Calculated properties

Q: What does DFT-PBEsol give for Sc6InAgZn4 (I4/mmm)?
A: The bulk modulus B is 83 GPa.

Q: What does DFT-HSE06 give for CoLa3Sn (#221) (-0.8% biaxial strain in the (111) plane)?
A: The lowest zone-center optical phonon frequency (negative if imaginary) is 68.87 1/cm.

Q: What does MACE-MPA-0 (machine-learned potential) give for W (tungsten) (#191)?
A: The volume is 16.7 Å^3/atom.
In experiments on W (Im-3m), the volume is 15.85 Å³/atom (diffraction).

Task: estimate the DFT-r2SCAN result for BPt2 (#194) (+2.25% biaxial strain in the (0001) plane).
Answer: strain component in the direction normal to (0001) -1.933 %

Task: estimate the DFT-r2SCAN result for Bi2CsRbS4 (#5) (+1.2% shear strain between [100] and [010]).
Answer: lowest zone-center optical phonon frequency (negative if imaginary) 31.26 1/cm

Task: estimate the DFT-PBEsol result for ordered YTe0.75Se1.25 (#42) (remark: doubtful: the cell and its end members may not have kept one structure).
Answer: ΔE_mix vs. P4/nmm YTe2 and P4/nmm YSe2 34.58 meV/atom

Task: estimate the DFT-HSE06 result for ordered FeAl1.5Ga0.5 (#5).
Answer: volume 12.4 Å^3/atom

Q: What does rVV10 give for NiAs-type TiSe (P63/mmc) (+1% biaxial strain in the (11-20) plane) (remark: doubtful)?
A: The avg. Fermi velocity vF is 2.240 10⁵ m/s.

Task: estimate the DFT-HSE06 result for Lu2N (#166).
Answer: elastic Debye temperature θD 260.1 K

Task: estimate the LC-ωPBE result for SrZnO2 (strontium zinc oxide) (#166).
Answer: calculated energy band gap 9.20 eV
Experiment gives SrZnO2 (Pnma) a band gap of 3.95 eV (nanostructure, optical absorption edge).

Task: estimate the SevenNet-0 (machine-learned potential) result for Ga3SSe (#10) (remark: doubtful: it relaxed to a cell whose proportions differ from the given one's by over 8%).
Answer: volume 22.2 Å^3/atom

Q: What does WC give for ordered Ga0.25Al0.75N (#215) (at 10 GPa)?
A: The calculated smallest direct gap is 3.393 eV.
When Ga0.25Al0.75N (alloy, wurtzite, P63mc) is measured, the band gap is 5.25 eV (film, 300 K, deep-UV photoluminescence).

Task: estimate the r²SCAN+rVV10 result for Ga4Ni2Y (#139).
Answer: volume 15.0 Å^3/atom

Task: estimate the PET-MAD-S 1.6 (machine-learned potential) result for CdLi2SSe2SiTe (#8).
Answer: formation energy per atom -0.93 eV/atom

Task: estimate the PET-OMat-S (machine-learned potential) result for GaPt7 (#225).
Answer: formation energy per atom -0.22 eV/atom

Task: estimate the DFT-r2SCAN result for Sc2S3 (scandium(III) sulfide) (#148) (at 2 GPa).
Answer: volumetric strain -2.811 %

Q: What does DFT-PBEsol give for Cd3HgS2Te2 (#156)?
A: The calculated energy band gap is 0.00 eV.

Task: estimate the r²SCAN+rVV10 result for Cu2S3Si (#44) (-2.25% biaxial strain in the (010) plane).
Answer: calculated smallest direct gap 0.632 eV
Measurements on unstrained Cu2S3Si (Cc) find a band gap of 2.56 eV (powder).

Q: What does DFT-PBEsol give for Ag2BiAsO6 (C2)?
A: The bulk modulus B is 95 GPa.

Task: estimate the LDA+SOC result for C4Mo2VW (#25) (remark: doubtful: it includes the strain energy of another functional's geometry).
Answer: formation energy per atom -0.19 eV/atom

Q: What does DFT-PBEsol give for Pd3W (#139) (at 2.5 GPa)?
A: The lowest zone-center optical phonon frequency (negative if imaginary) is 127.5 1/cm.

Q: What does DFT-PBEsol give for Zr2Ti3VC6 (P4/mmm) (remark: without LO-TO splitting)?
A: The highest optical phonon frequency at Γ is 727 1/cm.

Task: estimate the DFT-HSE06 result for Al6Pt4RhRu (#139).
Answer: volume 14.0 Å^3/atom

Q: What does rMS-RPBEl give for SrGa2O4 (strontium gallate) (#62) (remark: doubtful)?
A: The directional harmonic mean hole mass ⟨1/mh*⟩⁻¹ is 1.379 mₑ.

Q: What does DFT-PBEsol give for FeSn4 (I4/mmm)?
A: The calculated energy band gap is 0.00 eV.

Q: What does PET-MAD-S 1.6+D3(BJ) (machine-learned potential) give for H2ILa (#166) (+1.5% shear strain between [11-20] and [1-100])?
A: The lowest zone-center optical phonon frequency (negative if imaginary) is 34.81 1/cm.

Task: estimate the DFT-HSE06 result for Mo2V5 (#139) (at 10 GPa) (remark: without LO-TO splitting).
Answer: highest optical phonon frequency at Γ 327 1/cm

Task: estimate the PET-OMAD-S (machine-learned potential) result for MoV (#129) (2 + 2 superlattice).
Answer: volume 14.1 Å^3/atom

Task: estimate the DFT-HSE06 result for AlVO4 (aluminum vanadate) (#216) (-1% biaxial strain in the (001) plane).
Answer: lowest zone-center optical phonon frequency (negative if imaginary) -40.79 1/cm

Q: What does TM give for PbSi5Sn2 (#111)?
A: The N(E) within ~0.2 eV of EF is 0.020 states/eV per atom.

Q: What does DFT-r2SCAN give for AsAu2Cs4P (#38)?
A: The crystallographic density Dx is 5.931 g/cm3, the ⟨dNN⟩ is 3.046 Å, the lattice constant a is 6.757 Å, the b-axis lattice constant is 11.05 Å, the cell parameter along the c axis is 7.735 Å and the average distance between Au and its 2 nearest neighbours is 2.451 Å.

Task: estimate the PET-OMAD-S (machine-learned potential) result for Al2CO (aluminum monoxycarbide) (#115).
Answer: bulk modulus B 139 GPa